Computed values

GGA-PBEsol predicts that tetragonal Al4CuPt2 (P4/mmm, no. 123) has a calculated E_gap of 0.0 eV. GW (G0W0@HSE06) predicts that tetragonal double perovskite barium yttrium tantalate has a calculated E_gap of 5.6 eV. In experiments on Ba2YTaO6 (Fm-3m), the band gap is 4.6 eV (powder, diffuse reflectance). CAM-B3LYP predicts that InGa3As4 (R3m) has a calculated E_gap of 3.0 eV. When In0.25Ga0.75As (alloy, F-43m) is measured, the band gap is 1.18 eV (film, strained on GaAs, optical measurement). r²SCAN gives monoclinic F2NbO8TaZr2 (P2, no. 3) a calculated E_gap of 3.7 eV.